Calculated properties

r2SCAN+rVV10 run on TiOsTe (space group F-43m) finished: volume = 19 Å³ per atom
PET-OMAD-S (machine-learned potential) run on Ti2InSb3 (space group P-4m2) finished: volume = 21 Å³ per atom
MACE-MPA-0+D3(BJ) (machine-learned potential) run on In2TeS4 (space group C2/m), -1.5% biaxial strain in the (001) plane finished: volume = 25 Å³ per atom
DFT (r2SCAN) run on BaAl2SiSe6 (space group P1), -1.2% biaxial strain in the (010) plane finished: volume = 26 Å³ per atom
hybrid DFT (HSE06) run on Ga3AlN3Sb (space group Cm), -2.4% biaxial strain in the (001) plane finished: volume = 14 Å³ per atom
PET-OMat-S (machine-learned potential) run on NbCo2B4 (space group Immm) finished: volume = 9 Å³ per atom
PET-OMat-S (machine-learned potential) run on Sn2Si2Ge (space group R3m), -0.8% uniaxial strain along [0001] finished: volume = 27 Å³ per atom
MACE-MPA-0 (machine-learned potential) run on K2LiSb (space group F-43m) finished: volume = 30 Å³ per atom
HSE06+D3(BJ) run on AsOF (space group Pna21), +3% uniaxial strain along [001] finished: volume = 17 Å³ per atom
DFT (PBEsol) run on Ni3Sn (space group I4/mmm) finished: volume = 12 Å³ per atom [measured: Ni3Sn (Fm-3m): volume 13.37 Å³/atom (diffraction)]
rVV10 run on diindium trisulfide (space group C2/m) finished: volume = 28 Å³ per atom [measured: In2S3 (R-3c): volume 21.83 Å³/atom (diffraction)]
MACE-MPA-0 (machine-learned potential) run on Sr2SiO4 (space group P21/m) finished: volume = 15 Å³ per atom
DFT (r2SCAN) run on LiBiS2 (space group R-3m), -0.75% biaxial strain in the (0001) plane finished: volume = 21 Å³ per atom
BLYP run on Ga2AlPAs2 (space group Cm) finished: volume = 24 Å³ per atom
MACE-MPA-0 (machine-learned potential) run on Sc2Au4ZnGa (space group P4/mmm) finished: volume = 18 Å³ per atom
hybrid DFT (HSE06) run on AgCu2AsTe4 (space group I-42m), +1.6% biaxial strain in the (001) plane finished: volume = 29 Å³ per atom